First-principles data

[AM05] MnCo (space group P-6m2): density of states within about 0.2 eV of the Fermi level = 1.301 states/eV per atom, mean Fermi velocity = 3.145 10⁵ m/s
[PET-MAD-S 1.6 (machine-learned potential)] Al2NP (space group R3m), -1.5% biaxial strain in the (0001) plane: energy relative to the unstrained cell = 4.933 meV/atom, mean in-plane stress, positive in tension = -3.595 GPa
[GGA-PBE] Ge3Si3N8 (space group #6), +2% uniaxial deformation along [001], cell otherwise fixed (remark: doubtful): hole mass (harmonic mean over directions) = 1.596 m_e, energy relative to the unstrained cell = 4.637 meV/atom
[LDA] tetragonal SiS2, +1.5% biaxial strain parallel to (001): lowest optical phonon at the zone centre (negative if imaginary) = 117.7 cm⁻¹, mean electronic relative permittivity = 5.698, long-wavelength refractive index (mean over directions) = 2.387, birefringence (extraordinary less ordinary index) = 0.011
[GGA-PBE] IrPdSi2 (space group #26): density = 9.957 g/cm³, mean distance to the nearest neighbour = 2.429 Å, lattice constant a = 3.505 Å, lattice constant b = 6.141 Å, lattice constant c = 5.498 Å, mean distance from the Pd site to its 10 nearest neighbours = 2.687 Å
[GGA-PBEsol] In3Cu5O4 (space group #5), +1% biaxial strain parallel to (001): volume = 16.2 Å³/atom
[LDA+SOC] Si7Ge (space group P-43m), -1.2% biaxial strain in the (001) plane: calculated band gap = 0.18 eV
[LAK] Zr2AsO (space group #166), P = 7.5 GPa: calculated band gap = 0.00 eV
[r2SCAN+rVV10] Pb2CdF6 (space group #139): hole mass (harmonic mean over directions) = 1.012 m_e
[GGA-PBE] beta-brass (CuZn), P = 10 GPa: lattice constant a = 2.890 Å, density = 8.866 g/cm³, mean distance to the nearest neighbour = 2.503 Å, shortest distance from Zn to its first shell of neighbours = 2.503 Å, longest distance from Zn to its first shell of neighbours = 2.503 Å, change in volume = -6.813 %; vs lab value: CuZn (CsCl type (B2), Pm-3m) at ambient pressure: a = 2.951 Å; CuZn (zhanghengite, Pm-3m) at ambient pressure: density 8.32 g/cm³ (calculated from X-ray cell)
[MS2] SnSSe, nanosheet: hole mass (harmonic mean over directions) = 0.402 m_e
[GGA-PBEsol] Sc2Te3 (space group C2/c), +1% biaxial strain in the (001) plane: calculated band gap = 0.00 eV
[PET-OMat-S (machine-learned potential)] RhNiAl2 (space group #123): bulk modulus = 172 GPa
[HSE06@PBE] SrSi6N8 (space group Imm2): calculated band gap = 4.52 eV; vs lab value: band gap 3.6 eV (powder, diffuse reflectance edge)
[GGA-PBE] GaP (space group P-6m2): volume = 18.1 Å³/atom; vs lab value: GaP (F-43m): volume 20.24 Å³/atom (diffraction)
[GGA-PBEsol] CrNbCN (space group #160) (remark: doubtful): density of states within about 0.2 eV of the Fermi level = 0.251 states/eV per atom, spin polarisation near the Fermi level = -49.27 %
[GFN1-xTB (tight binding)] NbW3S2Se6 (space group #6): bulk modulus = 54 GPa
[GLLB-SC] CdZnSi2O6 (space group #146): calculated band gap = 5.24 eV
[GGA-PBE] La2RuAlO6 (space group #87), +1.5% biaxial strain parallel to (001): density of states within about 0.2 eV of the Fermi level = 0.397 states/eV per atom, spin polarisation near the Fermi level = -90.47 %, largest spin moment on one atom = 0.541 μB
[LDA] Ba2LaFe3O9 (space group P-3m1): lattice constant a = 5.425 Å, lattice constant c = 6.612 Å, density = 7.144 g/cm³, mean distance to the nearest neighbour = 2.067 Å, shortest distance from O to its first shell of neighbours = 1.908 Å, longest distance from O to its first shell of neighbours = 1.925 Å
[GGA-PBE] GeSi5C6 (space group #156): bulk modulus = 206 GPa
[GGA-PBEsol] Co7PtPd6 (space group P4/mmm): density of states within about 0.4 eV of the Fermi level = 1.200 states/eV per atom, spin polarisation near the Fermi level = -73.30 %, largest spin moment on one atom = 1.983 μB
[GGA-PBEsol] Na3BS3 (space group #15), +4.5% shear, axes [001] and [010]: mean distance to the nearest neighbour = 2.241 Å, shortest distance from S to its first shell of neighbours = 1.830 Å, longest distance from S to its first shell of neighbours = 1.853 Å
[PBE+U] cubic PbTiO3 (space group #221), relaxed from Pmmm: bulk modulus = 170 GPa; vs lab value: PbTiO3 (P4mm): bulk modulus 81.56 GPa